DFT results

TiHf2GeO8 in Cmmm; DFT (LDA); calculated smallest valence-to-conduction band gap at the same k-point: 1.568 eV
Hf3Ge3N8 in R-3m, biaxial ε∥ = -3%, (11-20) plane; PBE0; calculated smallest valence-to-conduction band gap at the same k-point: 3.434 eV
α-MoTe2, under +1.5% shear between [1-100] and [0001]; rVV10; calculated smallest valence-to-conduction band gap at the same k-point: 0.907 eV [experimental value: unstrained MoTe2 (P63/mmc): smallest direct gap 1.03 eV (room-temperature photoluminescence)]
Zn2Cd4SeS3Te2 in C2, biaxial ε∥ = -3%, (001) plane; hybrid DFT (HSE06); calculated smallest valence-to-conduction band gap at the same k-point: 1.547 eV; strain energy per atom: 9.352 meV/atom; average of the two in-plane principal stresses (tension taken as positive): -1.898 GPa
rock-salt ZnO in Fm-3m, +0.75% biaxial strain in the (110) plane; DD-RSH-CAM; calculated smallest valence-to-conduction band gap at the same k-point: 4.485 eV [experimental value: unstrained ZnO (P63mc): band gap 3.4 eV]
chalcopyrite AlCuS2, under 8 GPa pressure; M08-SO; calculated smallest valence-to-conduction band gap at the same k-point: 5.322 eV [experimental value: AlCuS2 (chalcopyrite, I-42d) at ambient pressure: band gap 3.49 eV (direct)]
WAg3O3F3 in R3; TM; calculated smallest valence-to-conduction band gap at the same k-point: 1.730 eV
Sr2Sb2O2S3 in C2/m; DFT (r2SCAN); calculated smallest valence-to-conduction band gap at the same k-point: 1.437 eV [experimental value: Sr2Sb2O2S3 (P21/c): band gap 2.44 eV (powder, diffuse reflectance)]
Zn3Cd2Se3Te2 in R3m; HISS+SOC; calculated smallest valence-to-conduction band gap at the same k-point: 0.941 eV; mh* (harmonic average over directions): 0.286 mₑ
HgCa2P2 in I4/mmm, in the Sr2HgP2 lattice; hybrid DFT (HSE06); calculated smallest valence-to-conduction band gap at the same k-point: 1.814 eV
TiSiC2 in P-4m2, -1.5% strain along the [110] axis, no transverse cell relaxation; TASK; calculated smallest valence-to-conduction band gap at the same k-point: 1.220 eV
AlGaN2 in P3m1, in the InAlN2 lattice; r²SCAN0; calculated smallest valence-to-conduction band gap at the same k-point: 3.848 eV
SrAsH in P21/m, biaxial ε∥ = -1.6%, (010) plane; rVV10+SOC; calculated smallest valence-to-conduction band gap at the same k-point: 0.497 eV
AlInCdTe4 in I-4, in the ZnInAlTe4 lattice; HISS+SOC; calculated smallest valence-to-conduction band gap at the same k-point: 2.135 eV
ZnHgCd2Se4 in Cm, biaxial ε∥ = -1.6%, (001) plane; hybrid DFT (HSE06); calculated smallest valence-to-conduction band gap at the same k-point: 1.090 eV; strain energy per atom: 2.984 meV/atom; average of the two in-plane principal stresses (tension taken as positive): -1.090 GPa
AtCl3 in Cmc21, +5.4% shear strain between [100] and [001]; HSE06+D3 (remark: doubtful: it relaxed to a cell whose proportions differ from the given one's by over 8%); calculated smallest valence-to-conduction band gap at the same k-point: 2.524 eV; strain energy per atom: 0.756 meV/atom; shear component of the stress tensor: 0.128 GPa
CaMn2O8 in P-3m1; rVV10; calculated smallest valence-to-conduction band gap at the same k-point: 1.560 eV
ZnMgLi2H6 in R3, under 3 GPa pressure; rev-vdW-DF2; calculated smallest valence-to-conduction band gap at the same k-point: 2.791 eV
CdAu2SiSe2Te2 in C2; B3LYP; calculated smallest valence-to-conduction band gap at the same k-point: 1.665 eV
Ba2GaSbO6 in Fm-3m; hybrid DFT (HSE06); calculated smallest valence-to-conduction band gap at the same k-point: 2.092 eV
HgCd2SeTe2 in Cm; HSE12s; calculated smallest valence-to-conduction band gap at the same k-point: 0.934 eV
Zn4MgO5 in I4/mmm, biaxial ε∥ = +1.5%, (100) plane; rMS-RPBEl; calculated smallest valence-to-conduction band gap at the same k-point: 2.415 eV [experimental value: Zn0.8Mg0.2O (alloy, Fm-3m): smallest direct gap 4.73 eV (film, abstract says band gap)]
Li2Na2SSe in P4mm; DFT (LDA); calculated smallest valence-to-conduction band gap at the same k-point: 2.516 eV
FrAu2CuSe2 in C2/m, -2% uniaxial strain along [010]; DSH; calculated smallest valence-to-conduction band gap at the same k-point: 3.389 eV
BrF5 in Cmc21, at 1.5 GPa; HISS; calculated smallest valence-to-conduction band gap at the same k-point: 6.013 eV
β-Ga2Se3, +1.6% biaxial (001) strain at constant perpendicular cell length; DD-r²SCANH; calculated smallest valence-to-conduction band gap at the same k-point: 2.390 eV [experimental value: unstrained Ga2Se3 (β, Cc): band gap 1.98 eV (300 K, electrical)]
cubic Na3PSe4 in I-43m; hybrid DFT (HSE06); calculated smallest valence-to-conduction band gap at the same k-point: 2.213 eV
BiYK2S4 in P2/m, uniaxial strain ε = +2.25% along [100]; GW (G0W0@r²SCAN); calculated smallest valence-to-conduction band gap at the same k-point: 3.437 eV
HfSe2 in R-3m, biaxial ε∥ = -3%, (0001) plane; SCAN+rVV10; calculated smallest valence-to-conduction band gap at the same k-point: 1.577 eV [experimental value: unstrained HfSe2 (1T, P-3m1): smallest direct gap 2.02 eV (reflectivity)]
GeBi2Te4 in R-3m, -3.6% strain along the [1-100] axis, no transverse cell relaxation; hybrid DFT (HSE06); calculated smallest valence-to-conduction band gap at the same k-point: 0.869 eV [experimental value: unstrained GeBi2Te4 (R-3m): band gap 0.2 eV (0 K)]
GaS in Pnnm, uniaxial strain ε = +2% along [100]; DFT (r2SCAN); calculated smallest valence-to-conduction band gap at the same k-point: 2.356 eV [experimental value: unstrained GaS (phase not stated): smallest direct gap 3.05 eV (single crystal, 77 K)]
half-Heusler PtScSb in F-43m; TASK; calculated smallest valence-to-conduction band gap at the same k-point: 1.254 eV